When BaCaAuO2Cl (space group P2/m) is calculated with HISS (remark: doubtful), the electron band mass is 0.58 m₀.

When arsenic on the silicon site (As(Si)) (next to 2 Si and 6 Zr) in ZrSi2 (space group C2/c) (on 1 of 20 sublattice sites) is calculated with LDA, the D(E) averaged from about 0.4 eV below to about 0.4 eV above EF is 0.316 states/eV per atom.

When lutetium on the yttrium site (Lu(Y)) in Y3Pt2Au3 (space group P31m) (on 1 of 9 sublattice sites) is calculated with rMS-RPBEl, the D(E) averaged from about 0.4 eV below to about 0.4 eV above EF is 0.534 states/eV per atom.

When the (100) facet of Ag2HgGeSe4 (space group I-42m) (film thickness 8.8 Å) is calculated with r²SCAN+D3(BJ), the electron affinity is 5.16 eV.

When ScCu4P2 (space group R-3m) is calculated with GGA-PBEsol, the bulk modulus B is 140 GPa.

When the (010) facet of Sr3SSe2 (space group Immm) (film thickness 6.1 Å) is calculated with rSCAN, the electron affinity is 1.86 eV.

When Se substituting for Si in stishovite (SiO2) (space group P42/mnm) (6.25% Se) is calculated with HISS, the calculated largest Eg near the Fermi energy is 5.663 eV and the calculated gap between the highest occupied and lowest unoccupied levels is 5.663 eV. In experiments on undoped SiO2 (P42/mnm), the optical gap is 8.75 eV (single crystal, 290 K, optical absorption threshold).

We ran PET-MAD-S 1.6+D3(BJ) (machine-learned potential) on CaIn2Te2S2 (space group C2) and found that its average volume per atom is 28.9 Å3/atom.

We ran rev-vdW-DF2 on Y4SiSeS2 (space group P2/m) and found that its D(E) averaged from about 0.4 eV below to about 0.4 eV above EF is 0.326 states/eV per atom.

When the (100) facet of CaAu2In2 (space group I4/mmm) (film thickness 6.5 Å) is calculated with HISS (remark: doubtful: it includes the strain energy of another functional's geometry), the surface energy σ is 0.77 J/m2.

We ran PET-OMat-S (machine-learned potential) on CuInAl (space group Ima2) and found that its E_form is 0.00 eV atom⁻¹.

We ran r²SCAN on Zr2Ni4ZnAl (space group P-3m1) and found that its average volume per atom is 14.4 Å3/atom.

We ran PET-OMat-S (machine-learned potential) on a neutral zirconium vacancy (V(Zr)) in Zr2BTe (space group P6_3/mmc) (32-atom simulation cell, with respect to the elemental phases) and found that its ΔEf is 4.93 eV.

We ran PET-OMAD-S (machine-learned potential) on Zr8C5N3 (space group R-3m) and found that its E_form is -1.39 eV atom⁻¹.

We ran r²SCAN+SOC on vanadium on the tantalum site in Ta2Pd3 (space group I4/mmm) (on 1 of 10 sublattice sites) (remark: doubtful: it includes the strain energy of another functional's geometry) and found that its energy of substitution is 0.18 eV.

When indium on the magnesium site (In(Mg)) in MgRhSb (space group F-43m) (on 1 of 8 sublattice sites) is calculated with r²SCAN, the D(E) averaged from about 0.4 eV below to about 0.4 eV above EF is 0.554 states/eV per atom.

We ran r²SCAN on the (010) surface of Pd6Cu5Ge (space group Cmmm) (12.6 Å film) and found that its electron work function is 4.76 eV.

We ran DD-r²SCANH on boron on the silicon site (B(Si)) in beta-Y2Si2O7 (space group C2/m) (on 1 of 6 sublattice sites) (remark: doubtful) and found that its calculated largest Eg near the Fermi energy is 4.655 eV.

When Na3Sr2CaSb2Bi (space group Amm2) is calculated with PET-OMat-S (machine-learned potential), the bulk modulus B is 28 GPa.

We ran GGA-PBEsol on a neutral rhodium vacancy (V(Rh)) in Hf3Rh2NiGa3 (space group P31m) (27-atom simulation cell, with respect to the elemental phases) and found that its ΔEf is 2.58 eV.

We ran GGA-PBEsol on a neutral selenium vacancy (V(Se)) in ordered Mg0.5Cd0.5S0.75Se0.25 (space group Cmmm) (32 atoms/cell) and found that its D(E) averaged from about 0.4 eV below to about 0.4 eV above EF is 0.023 states/eV per atom.

We ran r²SCAN on Au5Sn2Sb2 (space group C2/m) (remark: without LO-TO splitting) and found that its top zone-centre optical mode is 135 cm-1.

When barium on the strontium site (Ba(Sr)) (3-fold site) in Sr5As3 (space group P6_3/mcm) (on 1 of 20 sublattice sites) is calculated with AM05, the D(E) averaged from about 0.4 eV below to about 0.4 eV above EF is 0.273 states/eV per atom.

When the (0001) facet of Ni3Sn-type La3Al (space group P6_3/mmc) (film thickness 8.1 Å) is calculated with r²SCAN+SOC, the D(E) averaged from about 0.2 eV below to about 0.2 eV above EF is 1.153 states/eV per atom.